Computed values

AgAlSiSe4 (I-4), -2% uniaxial strain along [001]
functional: r²SCAN
volume: 24.7 Å³/atom

NbPt<sub>2</sub> (Immm, #71), under uniaxial strain of +1% in the [010] direction
functional: r²SCAN
volume: 15.9 Å³/atom
observed: unstrained NbPt2 (Immm): volume = 15.60 Å³/atom (diffraction)

2H-SiC (P63mc), -3% uniaxial strain along [0001]
functional: r²SCAN
volume: 10.1 Å³/atom
observed: unstrained SiC (P63mc): volume = 10.34 Å³/atom (diffraction)

Ga2O3 (P63/mmc)
functional: r2SCAN+D3(BJ)-ATM
volume: 10.1 Å³/atom
observed: Ga2O3 (C2/m): volume = 10.44 Å³/atom (273 K, diffraction)

Pb2SnSSe2 (P-3m1), -1% biaxial strain in the (10-10) plane
functional: BEEF-vdW
volume: 28.8 Å³/atom

SrPb5Te6 (C2/m)
functional: vdW-DF-cx
volume: 34.8 Å³/atom

TlCdPCl<sub>6</sub> (P312, #149)
functional: r²SCAN
volume: 29.3 Å³/atom

In<sub>2</sub>O<sub>3</sub> (C2/m, #12)
functional: GGA-PBEsol
volume: 13.2 Å³/atom
observed: In2O3 (R-3c): volume = 12.61 Å³/atom (diffraction)

CaAuAl4Ge2 (R-3m)
functional: GGA-PBEsol
volume: 20.0 Å³/atom

Ta8MnMo (P-1), at 7.5 GPa
functional: MACE-MPA-0 (machine-learned potential)
volume: 16.7 Å³/atom

HfCoNiSi<sub>3</sub> (R3m, #160), under an applied pressure of 2 GPa
functional: GGA-PBEsol
volume: 14.2 Å³/atom

Cd5Cu (P4/mmm)
functional: r²SCAN
volume: 19.6 Å³/atom